DFT results

crystal	symmetry	case	functional	volume [Å³ per atom]	experiment
shandite-type Ni3Sn2S2	R-3m	+1.5% biaxial strain in the (0001) plane	r²SCAN	16.6	unstrained Ni3Sn2S2 (R-3m): volume 16.19 Å³/atom (diffraction)
tetragonal platinous sulfide	-	-1.5% isotropic strain within the (001) plane	GGA-PBEsol	18.0	unstrained PtS (P42/mmc): volume 18.36 Å³/atom (diffraction)
BeHfSi	P6<sub>3</sub>/mmc	-	LDA	13.5	-
rock-salt calcium monoselenide	Fm-3m	-	optB88-vdW	26.0	-
Zn<sub>3</sub>S<sub>2</sub>Se	I-4m2	-	PBEsol+D3	19.6	-
IrSe<sub>2</sub> (iridium(IV) selenide)	P4<sub>2</sub>/mnm	-	SevenNet-0 (machine-learned potential)	20.8	IrSe2 (Pnma): volume 19.35 Å³/atom (diffraction)
zinc-blende cadmium(II) selenide	-	-	Stillinger-Weber (force field)	27.7	CdSe (P63mc): volume 28.05 Å³/atom (diffraction)
Hf<sub>2</sub>ZrCN<sub>2</sub>	P3m1	-	r²SCAN	12.1	-